DFT results

According to DFT (PBEsol), cubic ZnTe (F-43m, cubic) has a volume of 27.9 Å³/atom. Measurements on ZnTe (F-43m) find a volume of 28.08 Å³/atom (diffraction).

According to DFT (PBEsol), cubic CdRhPdZn (F-43m, cubic) has a volume of 14.8 Å³/atom.

At the DFT-LDA level, Cs2KInBr4 (P2/m) shows a volume of 37.7 Å³/atom.

According to r²SCAN+D3(BJ), hexagonal MgRh<sub>5</sub> (P-62m, hexagonal) (biaxial ε<sub>∥</sub> = -1%, (0001) plane) has a volume of 13.7 Å³/atom.

At the LAK level, trigonal BaRu<sub>2</sub>O<sub>6</sub> (P-31m, trigonal) shows a volume of 15.1 Å³/atom.

According to MS0, AgPN2 (I-42d) (at 8 GPa) has a volume of 10.6 Å³/atom.

At the HSE06 hybrid DFT level, tetragonal Ca<sub>4</sub>SbTe<sub>2</sub>Cl (I4/mmm, tetragonal) shows a volume of 31.4 Å³/atom.

At the r²SCAN+D3(BJ) level, tetragonal Mg<sub>5</sub>InSi (P4/mmm, tetragonal) shows a volume of 21.5 Å³/atom.

According to BEEF-vdW, orthorhombic Na<sub>2</sub>CaCl<sub>4</sub> (Cmmm, orthorhombic) has a volume of 26.9 Å³/atom.

At the PET-OMAD-S (machine-learned potential) level, GaB4P4Sb (I-4) shows a volume of 14.1 Å³/atom.

According to HISS+SOC, rhombohedral Sn<sub>2</sub>Hg<sub>2</sub>ZnS<sub>5</sub> (R3m, rhombohedral) has a volume of 27.7 Å³/atom.

At the r2SCAN meta-GGA level, MgTiF6 (Fm-3m) shows a volume of 14.2 Å³/atom.